DFT results

TaMoCo2 (Cmmm, orthorhombic) by DFT (PBEsol) => polycrystalline shear modulus in the Voigt-Reuss-Hill approximation 83.69 GPa, modulus of elasticity (Hill average) 226.9 GPa, isotropic Poisson ratio (VRH) 0.355, polycrystalline longitudinal sound velocity 5.451 km s⁻¹, polycrystalline transverse sound velocity 2.581 km s⁻¹, Θ_D (elastic) 367.3 K
HgMgSeTe (P4/mmm) by PET-OMat-S (machine-learned potential) => polycrystalline shear modulus in the Voigt-Reuss-Hill approximation 23.88 GPa, modulus of elasticity (Hill average) 61.97 GPa, elastic stiffness coefficient c11 90.90 GPa, elastic stiffness coefficient c12 41.66 GPa, elastic stiffness coefficient c13 31.35 GPa, elastic stiffness coefficient c33 73.58 GPa
NaCuNb2O6 (R3, rhombohedral) by SevenNet-l3i5 (machine-learned potential) => polycrystalline shear modulus in the Voigt-Reuss-Hill approximation 35.39 GPa, modulus of elasticity (Hill average) 97.49 GPa, elastic stiffness coefficient c11 200.8 GPa, elastic stiffness coefficient c12 125.6 GPa, elastic stiffness coefficient c13 92.64 GPa, elastic stiffness coefficient c33 177.6 GPa
In4Se3S (P3m1, trigonal) by PET-MAD-S 1.6+D3(BJ) (machine-learned potential) => polycrystalline shear modulus in the Voigt-Reuss-Hill approximation 15.95 GPa, modulus of elasticity (Hill average) 40.71 GPa, elastic stiffness coefficient c11 72.26 GPa, elastic stiffness coefficient c12 26.24 GPa, elastic stiffness coefficient c13 13.18 GPa, elastic stiffness coefficient c33 39.84 GPa
Li3Ge (Fm-3m, cubic) by PET-MAD-S 1.6 (machine-learned potential) => polycrystalline shear modulus in the Voigt-Reuss-Hill approximation 23.35 GPa, modulus of elasticity (Hill average) 56.65 GPa, elastic stiffness coefficient c11 44.69 GPa, elastic stiffness coefficient c12 27.03 GPa, elastic stiffness coefficient c44 43.70 GPa, isotropic Poisson ratio (VRH) 0.213
Zn5S3Te2 (R3m) by Stillinger-Weber (force field) => polycrystalline shear modulus in the Voigt-Reuss-Hill approximation 35.89 GPa, modulus of elasticity (Hill average) 96.61 GPa, elastic stiffness coefficient c11 188.8 GPa, elastic stiffness coefficient c12 94.71 GPa, elastic stiffness coefficient c13 68.45 GPa, elastic stiffness coefficient c33 127.6 GPa
Ba2Pt5Pd5 (Cmmm, orthorhombic) by PET-OMat-S (machine-learned potential) => polycrystalline shear modulus in the Voigt-Reuss-Hill approximation 52.62 GPa, modulus of elasticity (Hill average) 138.2 GPa
rock-salt lanthanum monoarsenide by DFT (PBEsol) => polycrystalline shear modulus in the Voigt-Reuss-Hill approximation 42.27 GPa, modulus of elasticity (Hill average) 105.9 GPa, elastic stiffness coefficient c11 169.6 GPa, elastic stiffness coefficient c12 22.30 GPa, elastic stiffness coefficient c44 28.64 GPa
W (wolfram) (Im-3m, cubic) by PET-OMat-S (machine-learned potential) => polycrystalline shear modulus in the Voigt-Reuss-Hill approximation 142.0 GPa, modulus of elasticity (Hill average) 366.9 GPa, elastic stiffness coefficient c11 491.6 GPa, elastic stiffness coefficient c12 194.5 GPa, elastic stiffness coefficient c44 137.8 GPa, isotropic Poisson ratio (VRH) 0.292 [measured: shear modulus = 150 GPa, Young's modulus = 400 GPa (wire), C11 = 501 GPa (bcc), C12 = 204.5 GPa (single crystal, 298 K), C44 = 151.4 GPa (bcc, single crystal, 298 K), Poisson's ratio = 0.28 (bcc)]
Na2SO (P31m, trigonal) by MACE-MPA-0 (machine-learned potential) => polycrystalline shear modulus in the Voigt-Reuss-Hill approximation 15.24 GPa, modulus of elasticity (Hill average) 40.55 GPa, elastic stiffness coefficient c11 58.80 GPa, elastic stiffness coefficient c12 26.64 GPa, elastic stiffness coefficient c13 25.80 GPa, elastic stiffness coefficient c33 90.43 GPa
Cs2ThF6 (P-62m) by SevenNet-0 (machine-learned potential) => polycrystalline shear modulus in the Voigt-Reuss-Hill approximation 15.65 GPa, modulus of elasticity (Hill average) 41.56 GPa, elastic stiffness coefficient c11 64.03 GPa, elastic stiffness coefficient c12 34.02 GPa, elastic stiffness coefficient c13 18.08 GPa, elastic stiffness coefficient c33 94.73 GPa
GaY3N4 (P-43m, cubic) by PET-OMAD-S (machine-learned potential) => polycrystalline shear modulus in the Voigt-Reuss-Hill approximation 29.13 GPa, modulus of elasticity (Hill average) 81.05 GPa, elastic stiffness coefficient c11 151.2 GPa, elastic stiffness coefficient c12 111.1 GPa, elastic stiffness coefficient c44 37.45 GPa
HfZrN2 (P-3m1, trigonal) by MACE-MPA-0 (machine-learned potential) => polycrystalline shear modulus in the Voigt-Reuss-Hill approximation 147.8 GPa, modulus of elasticity (Hill average) 370.7 GPa, elastic stiffness coefficient c11 462.8 GPa, elastic stiffness coefficient c12 142.9 GPa, elastic stiffness coefficient c13 135.5 GPa, elastic stiffness coefficient c33 508.5 GPa
PbCd2Se3 (P-3m1, trigonal) by PET-MAD-S 1.6 (machine-learned potential) => polycrystalline shear modulus in the Voigt-Reuss-Hill approximation 26.80 GPa, modulus of elasticity (Hill average) 69.89 GPa, elastic stiffness coefficient c11 92.34 GPa, elastic stiffness coefficient c12 42.16 GPa, elastic stiffness coefficient c13 43.40 GPa, elastic stiffness coefficient c33 91.49 GPa
NaMgSb (P4/nmm, tetragonal) by DFT (r2SCAN) => polycrystalline shear modulus in the Voigt-Reuss-Hill approximation 17.86 GPa, modulus of elasticity (Hill average) 44.56 GPa, elastic stiffness coefficient c11 68.84 GPa, elastic stiffness coefficient c12 4.91 GPa, elastic stiffness coefficient c13 15.68 GPa
GePb2C2Sn (Imm2, orthorhombic) by PET-MAD-S 1.6 (machine-learned potential) => polycrystalline shear modulus in the Voigt-Reuss-Hill approximation 39.16 GPa, modulus of elasticity (Hill average) 99.17 GPa
Sn2PbSi (Pmm2, orthorhombic) by PET-OMat-S (machine-learned potential) => polycrystalline shear modulus in the Voigt-Reuss-Hill approximation 18.55 GPa, modulus of elasticity (Hill average) 47.82 GPa
GaAl2B3N6 (P3m1, trigonal) by SevenNet-l3i5 (machine-learned potential) => polycrystalline shear modulus in the Voigt-Reuss-Hill approximation 66.64 GPa, modulus of elasticity (Hill average) 181.8 GPa, elastic stiffness coefficient c11 296.3 GPa, elastic stiffness coefficient c12 238.3 GPa, elastic stiffness coefficient c13 106.6 GPa, elastic stiffness coefficient c33 521.2 GPa
CdZnTe2 (P-4m2) by DFT (PBE) => polycrystalline shear modulus in the Voigt-Reuss-Hill approximation 17.08 GPa, modulus of elasticity (Hill average) 44.68 GPa, elastic stiffness coefficient c11 65.52 GPa, elastic stiffness coefficient c12 19.06 GPa, elastic stiffness coefficient c13 31.61 GPa
W2GeSiO8 (Pmmm, orthorhombic) by PET-OMAD-S (machine-learned potential) => polycrystalline shear modulus in the Voigt-Reuss-Hill approximation 131.8 GPa, modulus of elasticity (Hill average) 334.5 GPa, isotropic Poisson ratio (VRH) 0.269, polycrystalline longitudinal sound velocity 7.137 km s⁻¹, polycrystalline transverse sound velocity 4.012 km s⁻¹, Θ_D (elastic) 615.3 K
löllingite (iron diarsenide), using the RuAs2 cell parameters by DFT (PBEsol) => polycrystalline shear modulus in the Voigt-Reuss-Hill approximation 90.23 GPa, modulus of elasticity (Hill average) 200.6 GPa, isotropic Poisson ratio (VRH) 0.112, polycrystalline longitudinal sound velocity 5.482 km s⁻¹, polycrystalline transverse sound velocity 3.624 km s⁻¹
Be2Zn3S4Se (R3m, rhombohedral) by PET-MAD-S 1.6+D3(BJ) (machine-learned potential) => polycrystalline shear modulus in the Voigt-Reuss-Hill approximation 41.14 GPa, modulus of elasticity (Hill average) 105.4 GPa, elastic stiffness coefficient c11 133.9 GPa, elastic stiffness coefficient c12 56.15 GPa, elastic stiffness coefficient c13 43.49 GPa, elastic stiffness coefficient c33 171.7 GPa
BaCa2Ti3O9 (Cmmm, orthorhombic) by rigid-ion Morse (force field) => polycrystalline shear modulus in the Voigt-Reuss-Hill approximation 94.24 GPa, modulus of elasticity (Hill average) 239.0 GPa, isotropic Poisson ratio (VRH) 0.268, polycrystalline longitudinal sound velocity 7.943 km s⁻¹, polycrystalline transverse sound velocity 4.473 km s⁻¹, Θ_D (elastic) 649.5 K
SnCSi (P3m1, trigonal) by PET-MAD-S 1.6 (machine-learned potential) => polycrystalline shear modulus in the Voigt-Reuss-Hill approximation 65.04 GPa, modulus of elasticity (Hill average) 162.4 GPa, elastic stiffness coefficient c11 205.2 GPa, elastic stiffness coefficient c12 58.02 GPa, elastic stiffness coefficient c13 50.44 GPa, elastic stiffness coefficient c33 243.6 GPa
Sn2GeSiO6 (R3, rhombohedral) by MACE-MPA-0 (machine-learned potential) => polycrystalline shear modulus in the Voigt-Reuss-Hill approximation 24.68 GPa, modulus of elasticity (Hill average) 63.39 GPa, elastic stiffness coefficient c11 178.1 GPa, elastic stiffness coefficient c12 59.14 GPa, elastic stiffness coefficient c13 13.56 GPa, elastic stiffness coefficient c33 40.04 GPa
ZnTe (zinc telluride) (P6222, hexagonal) by CHGNet 0.3.0+D3(BJ) (machine-learned potential) => polycrystalline shear modulus in the Voigt-Reuss-Hill approximation 7.29 GPa, modulus of elasticity (Hill average) 21.02 GPa, isotropic Poisson ratio (VRH) 0.442, polycrystalline longitudinal sound velocity 3.333 km s⁻¹, polycrystalline transverse sound velocity 1.077 km s⁻¹, Θ_D (elastic) 124.0 K [measured: ZnTe (F-43m): shear modulus = 23.4 GPa, Young's modulus = 61.1 GPa, Poisson's ratio = 0.31, longitudinal speed of sound = 3.8 km/s (298 K); ZnTe (zincblende, F-43m): Debye temperature = 223 K (from elastic constants, low-temperature limit)]
wurtzite indium monophosphide (P63mc, hexagonal) by GFN1-xTB (tight binding) => polycrystalline shear modulus in the Voigt-Reuss-Hill approximation 25.49 GPa, modulus of elasticity (Hill average) 67.94 GPa, elastic stiffness coefficient c11 103.3 GPa, elastic stiffness coefficient c12 51.99 GPa, elastic stiffness coefficient c13 43.18 GPa, elastic stiffness coefficient c33 126.6 GPa [measured: InP (F-43m): shear modulus = 34.3 GPa (isotropic average of measured elastic constants); InP (zincblende, F-43m): Young's modulus = 93.8 GPa (isotropic polycrystal average)]
Sn2Ge3Se3Te2 (R3m, rhombohedral) by PET-OMAD-S (machine-learned potential) => polycrystalline shear modulus in the Voigt-Reuss-Hill approximation 19.79 GPa, modulus of elasticity (Hill average) 50.91 GPa, isotropic Poisson ratio (VRH) 0.286, polycrystalline longitudinal sound velocity 3.265 km s⁻¹, polycrystalline transverse sound velocity 1.786 km s⁻¹, Θ_D (elastic) 201.8 K
Sr2NbSnO6 (P4/mmm, tetragonal) by MACE-MPA-0 (machine-learned potential) => polycrystalline shear modulus in the Voigt-Reuss-Hill approximation 72.08 GPa, modulus of elasticity (Hill average) 183.0 GPa, elastic stiffness coefficient c11 227.8 GPa, elastic stiffness coefficient c12 106.5 GPa, elastic stiffness coefficient c13 65.20 GPa, elastic stiffness coefficient c33 259.9 GPa
Ge3Si3N8 (R3, rhombohedral) by PET-MAD-S 1.6 (machine-learned potential) => polycrystalline shear modulus in the Voigt-Reuss-Hill approximation 133.4 GPa, modulus of elasticity (Hill average) 338.5 GPa, elastic stiffness coefficient c11 458.3 GPa, elastic stiffness coefficient c12 152.1 GPa, elastic stiffness coefficient c13 117.2 GPa, elastic stiffness coefficient c33 503.5 GPa
Ge2S3Se (P3m1, trigonal) by r2SCAN+D3(BJ) (remark: doubtful: the cell is unstable against strain in DFT) => polycrystalline shear modulus in the Voigt-Reuss-Hill approximation 26.60 GPa, modulus of elasticity (Hill average) 65.78 GPa, elastic stiffness coefficient c11 163.1 GPa, elastic stiffness coefficient c12 45.74 GPa, elastic stiffness coefficient c13 10.49 GPa, elastic stiffness coefficient c33 32.75 GPa
SmGd (P63/mmc) by MACE-MPA-0 (machine-learned potential) => polycrystalline shear modulus in the Voigt-Reuss-Hill approximation 23.94 GPa, modulus of elasticity (Hill average) 59.79 GPa, elastic stiffness coefficient c11 73.82 GPa, elastic stiffness coefficient c12 29.14 GPa, elastic stiffness coefficient c13 18.01 GPa, elastic stiffness coefficient c33 79.09 GPa